Computed values

monoclinic Ag3CuNi in Cm, #8 (pressurized to 16 GPa) was studied in OFR2, where its average volume per atom equals 13.1 A^3/atom.
Within SOGGA, triclinic ordered ScTe0.5Se1.5 in P1, #1 (biaxially strained by -4.5% in the (010) plane) is found to have an average volume per atom of 23.0 A^3/atom.
Within DFT (PBEsol), orthorhombic GaInSrSe4 in I222, #23 is found to have an average volume per atom of 27.1 A^3/atom.
Within DFT (PBEsol), monoclinic HfBaS3 in C2/m, #12 is found to have an average volume per atom of 24.5 A^3/atom.
Within r2SCAN meta-GGA, LiSrBi in P4/nmm is found to have an average volume per atom of 29.3 A^3/atom.
Experiment gives PtS (P42/mmc) at ambient pressure a volume of 18.36 Å³/atom (diffraction). Within HSE06 hybrid DFT, cooperite (PtS) (pressurized to 3 GPa) is found to have an average volume per atom of 18.2 A^3/atom.
tetragonal AlTi4Mg3 in P4/mmm, #123 was studied in r2SCAN meta-GGA, where its average volume per atom equals 18.0 A^3/atom.
tetragonal GaNi2Co in P4/mmm, #123 (-2% uniaxial strain parallel to [001]) was studied in DFT (PBEsol), where its average volume per atom equals 11.0 A^3/atom.
Within r2SCAN meta-GGA, chalcopyrite SnCdAs2 is found to have an average volume per atom of 28.4 A^3/atom.
tetragonal AlCu2W in P4mm, #99 was studied in MACE-MPA-0 (machine-learned potential), where its average volume per atom equals 13.4 A^3/atom.
Within DFT (PBEsol), rhombohedral ordered Cd0.8Zn0.2Se0.4Te0.6 in R3m, #160 is found to have an average volume per atom of 30.5 A^3/atom.
Within HSE06 hybrid DFT, ZnPt2In in Pmm2 is found to have an average volume per atom of 16.1 A^3/atom.
Within SOGGA, monoclinic CsHF in C2/m, #12 (pressurized to 4.5 GPa) is found to have an average volume per atom of 17.5 A^3/atom.
Within mBEEF, rhombohedral GaRbC2O6 in R-3, #148 is found to have an average volume per atom of 13.0 A^3/atom.
Within HSE06 hybrid DFT, orthorhombic GaInAuTi in Pmmm, #47 is found to have an average volume per atom of 17.6 A^3/atom.
hexagonal MnCd2S3 in P6_3mc, #186 (biaxially strained by +3% in the (11-20) plane) was studied in r2SCAN meta-GGA (remark: not the ground state), where its average volume per atom equals 25.0 A^3/atom.
cubic AlPdAuZr in F-43m, #216 was studied in DFT-LDA, where its average volume per atom equals 16.7 A^3/atom.
tetragonal BiLi2KS4 in I-42m, #121 was studied in r2SCAN meta-GGA, where its average volume per atom equals 24.8 A^3/atom.
rhombohedral ReB3 in R-3m, #166 was studied in DFT (PBEsol), where its average volume per atom equals 9.0 A^3/atom.
Within vdW-DF-C09, orthorhombic AuMg2Ba in Cmcm, #63 is found to have an average volume per atom of 26.9 A^3/atom.
ScCo3Al4 in Im-3m was studied in MS-B86bl, where its average volume per atom equals 13.5 A^3/atom.
Within PET-OMat-S (machine-learned potential), trigonal NbTaVC3 in P-3m1, #164 is found to have an average volume per atom of 10.6 A^3/atom.
Experimentally, Cd3Nb (Pm-3m) has a volume of 18.72 Å³/atom (diffraction). Within PET-OMAD-S (machine-learned potential), cubic Cd3Nb in Pm-3m, #221 is found to have an average volume per atom of 19.0 A^3/atom.
Mg3HgIr2Cu6 in R3m was studied in DFT (PBEsol), where its average volume per atom equals 14.5 A^3/atom.
Experimentally, ZnO (P63mc) has a volume of 11.80 Å³/atom (diffraction). wurtzite ZnO in P6_3mc, #186 was studied in rigid-ion Morse (force field), where its average volume per atom equals 11.6 A^3/atom.
monoclinic ordered Mg0.5Cd0.5S in C2/m, #12 was studied in PET-OMat-S (machine-learned potential), where its average volume per atom equals 24.9 A^3/atom.
Within DFT-LDA, orthorhombic RhZrSi in Pnma, #62 is found to have an average volume per atom of 15.4 A^3/atom.
monoclinic InAgS2O8 in C2/m, #12 was studied in r2SCAN meta-GGA, where its average volume per atom equals 13.6 A^3/atom.
trigonal Pt9NiMn2 in P-3m1, #164 was studied in HSE06 hybrid DFT (remark: doubtful), where its average volume per atom equals 14.9 A^3/atom.
rhombohedral Al3RhMg2 in R-3m, #166 was studied in rev-vdW-DF2, where its average volume per atom equals 16.8 A^3/atom.
cubic CuPtMo6 in Pm-3, #200 was studied in PET-OMAD-S (machine-learned potential), where its average volume per atom equals 14.8 A^3/atom.
tetragonal Al5Ta in P4/mmm, #123 was studied in HSE06 hybrid DFT, where its average volume per atom equals 16.5 A^3/atom.